Simulation summary

aluminium antimonide (AlSb) / GW (G0W0 from LDA) / calculated Eg (direct) 2.200 eV [experiment: smallest direct gap = 2.3 eV (zincblende, 295 K, critical point E0, electroreflectance)]
Ti4Ru5Ni in #123, -0.5% (110) biaxial strain / GGA-PBEsol / density of states within about 0.2 eV of the Fermi energy 0.783 states/eV per atom / electron spin polarization in an energy window around EF -11.84 % / largest atomic spin magnetic moment 0.583 μB / E_strain 0.929 meV/atom / avg. in-plane stress (+ = tension) -2.155 GPa
YLuO3 in R3c, +1.5% uniaxial strain along [11-20] / GGA-PBE / CBM effective mass 0.45 m_e
ordered TlCl0.5I0.5 in #38, -4.5% [100] uniaxial strain, lateral dimensions fixed / DFT-LDA / calculated band gap Eg 1.38 eV
WMo3N2 in Imm2 / GGA-PBE / density of states within about 0.2 eV of the Fermi energy 0.555 states/eV per atom
titanium(III) oxide chloride (TiOCl) in #59, -1.5% (001) biaxial strain / rVV10 (remark: doubtful) / E_strain 4.285 meV/atom
AuGaNI in #160 / PET-MAD-S 1.6 (machine-learned potential) (remark: doubtful: it includes the strain energy of another functional's geometry) / E_form 0.20 eV/atom
PbGe5C2 in #156 / GFN1-xTB (tight binding) / density of states within about 0.2 eV of the Fermi energy 0.181 states/eV per atom
HfNb3N4 in #25, +0.75% (010) biaxial strain / PET-MAD-S 1.6 (machine-learned potential) / E_strain 2.210 meV/atom / avg. in-plane stress (+ = tension) 4.294 GPa
ordered GeSe0.5Te0.5, sheet, +1% in-plane biaxial strain / r2SCAN+rVV10 / electron affinity 3.64 eV
Mg4VN4 in P-43m / DFT-LDA / density of states within about 0.2 eV of the Fermi energy 0.358 states/eV per atom / electron spin polarization in an energy window around EF 92.01 % / largest atomic spin magnetic moment 0.842 μB
niobium monophosphide (NbP) in #187 / SevenNet-l3i5 (machine-learned potential) / compression modulus 186 GPa [experiment: NbP (I41md): bulk modulus = 207 GPa (synchrotron XRD in a diamond anvil cell)]